DFT results

A (101̄0) slab of hexagonal MoPt₅ [No. 189] (thickness t = 16.6 Å) was studied in DFT-HSE06, where its density of electronic states g(E) within roughly 0.2 eV on either side of the Fermi level equals 0.835 states/eV per atom. A (0 0 1) slab of cubic Cr₄SnS₈ [No. 216] (thickness t = 5.0 Å) was studied in DFT-r2SCAN, where its net magnetic moment μ equals 0.9 μ_B/atom. A two-dimensional crystal of orthorhombic ordered SnS₀.₅Se₀.₅ [No. 26] (3L) was studied in HSE06@PBE, where its calculated energy band gap equals 1.1 eV. The (100) surface of WRhPtNi [I-4m2] (7.6 Å film) was studied in vdW-DF (remark: doubtful: it includes the strain energy of another functional's geometry), where its E_surf equals 2.5 J/m^2. Within TPSSh, a neutral Va_O center in monoclinic RbVOBr₄ [No. 5] (28-atom supercell) (remark: doubtful) is found to have a calculated largest gap near E_F of 1.321 eV. tetragonal Nb₅Ir₄Pd [No. 123] was studied in mBEEF (remark: doubtful: it includes the strain energy of another functional's geometry), where its E_form equals -0.5 eV/atom. Within DFT-r2SCAN, a (101̄0) slab of rhombohedral AgSnCl₃ [No. 148] (thickness t = 4.1 Å) is found to have a valence band maximum below the vacuum level of 6.5 eV. tetragonal La₂AuIn₈ [No. 123] was studied in DFT-HSE06, where its density of electronic states g(E) within roughly 0.4 eV on either side of the Fermi level equals 0.358 states/eV per atom. Within DFT-PBEsol, NiPdGe [P-62m] is found to have an E_form of -0.4 eV/atom. Within DFT-PBEsol, a Ni_Fe center (site 2 of 2) in rhombohedral Mn₃Fe₄ [No. 146] (1 of 20 replaced) (remark: doubtful) is found to have a density of electronic states g(E) within roughly 0.4 eV on either side of the Fermi level of 1.337 states/eV per atom, a spin polarization P close to the Fermi level of 20.57 %, a total spin moment per cell of 44.12 μB and a highest spin moment of any atom of 2.139 μB. A neutral Yᵢ center in rhombohedral Y₆UO₁₂ [No. 148] (38-atom simulation cell, with respect to the elemental phases) was studied in DFT-PBEsol, where its formation enthalpy equals 0.9 eV. Within DFT-PBEsol, monoclinic ordered Cd₀.₂Hg₀.₂Mg₀.₁Zn₀.₅Se [No. 6] is found to have a theoretical density of 5.828 g/cc, an average nearest-neighbor distance of 2.505 Å, a unit-cell parameter a of 7.158 Å, a length of lattice vector b of 4.136 Å, a length of lattice vector c of 17.17 Å and a lattice parameter β (conventional cell) of 98.00 °. Within DFT-PBEsol, a (0 1 0) slab of monoclinic Ta₂VO₆ [No. 12] (thickness t = 3.7 Å) is found to have a valence band maximum below the vacuum level of 3.8 eV. A (112̄0) slab of trigonal KCaSbI₆ [No. 149] (thickness t = 11.8 Å) was studied in MACE-MPA-0+D3(BJ) (machine-learned potential), where its E_surf equals 0.2 J/m^2. monoclinic Eu₂ZnCu₃Ga₄ [No. 8] was studied in DFT-r2SCAN, where its net magnetic moment μ equals 1.4 μ_B/atom. Within DFT-PBEsol, AgIn5Se8 [P-42m] is found to have a mean atomic volume of 28 Å³/atom. Experiment gives it a volume of 27.86 Å³/atom (diffraction). Within DFT-HSE06, orthorhombic B₈P₆SbAs [No. 38] is found to have a mean atomic volume of 12 Å³/atom. A neutral Ti_Ta center (site 1 of 2) in trigonal Ta₂TiSi₃C₆ [No. 156] (36-atom simulation cell, with respect to the elemental phases) was studied in DFT-PBEsol, where its formation enthalpy equals -0.6 eV. tetragonal Sr₂Cu₆As₅ [No. 139] was studied in DFT-r2SCAN, where its calculated energy band gap equals 0.0 eV. A Si_C center (next to 3 Hf and 3 Ta) in rhombohedral V₂HfTa₂C₅ [No. 160] (1 of 20 replaced) was studied in HISS, where its density of electronic states g(E) within roughly 0.4 eV on either side of the Fermi level equals 0.203 states/eV per atom. Ba2MoS4 [I4/mmm] was studied in DFT-PBEsol, where its calculated energy band gap equals 0.0 eV. Ti5Co [P63/mmc] was studied in MS0, where its density of electronic states g(E) within roughly 0.4 eV on either side of the Fermi level equals 1.161 states/eV per atom. A Li_Zn center in tetragonal Ti₂Ir₂Co₂ZnIn [No. 115] (1 of 4 replaced) was studied in DFT-r2SCAN, where its unit-cell parameter a equals 4.300 Å, its length of lattice vector c equals 6.121 Å, its mean dopant-site bond length (CN = 8) equals 2.582 Å and its relative change in mean atomic volume equals -0.491 %. Within DFT-r2SCAN, a neutral Vac_Ni center (site 2 of 7) in orthorhombic CoNi₁₄Cu [No. 38] (48-atom simulation cell, with respect to the elemental phases) is found to have a formation enthalpy of 1.5 eV.